Simulation summary

Crystal & Space group & Case & Theory & Result & measured \\
\hline
Au₃CuSn₄ & P-3m1, trigonal & - & DFT-PBEsol & volume 21.5 Å³/atom & - \\
Na5CoO4 & Pmn21 & - & PBE+U & lattice constant a 7.672 Å; lattice constant b 6.081 Å; lattice constant c 5.943 Å & - \\
alpha-NaAlO₂ & R-3m, rhombohedral & -0.5% uniaxial strain along [1-100] & DFT-PBEsol & theoretical smallest direct gap 4.936 eV & - \\
Sr₂BiTaO₆ & Amm2, orthorhombic & +1% biaxial strain in the (010) plane & WC & volume 16.9 Å³/atom & - \\
η-Cu2In & P63/mmc & at 6 GPa & DFT-PBE & lattice constant a 4.398 Å; lattice constant c 5.274 Å; density 9.096 g/cm³; mean distance to the nearest neighbour 2.572 Å; mean distance from the Cu site to its first shell of neighbours 2.786 Å & Cu2In (NiAs type, P63/mmc) at ambient pressure: a = 4.27, c = 5.24 Å \\
Hf₂ZrS₆ & - & atomically thin sheet & DFT-PBEsol & theoretical smallest direct gap 1.154 eV & - \\
TaNb₂VO₁₀ & Pm, monoclinic & -1% uniaxial strain along [010] & DFT-PBEsol & hole mass (harmonic mean over directions) 2.801 m_e; energy relative to the unstrained cell 1.001 meV/atom; uniaxial stress, positive in tension -2.213 GPa & - \\
rutile ZnF₂ & - & - & PET-OMat-S (machine-learned potential) & volume 12.2 Å³/atom & volume = 11.56 Å³/atom (diffraction) \\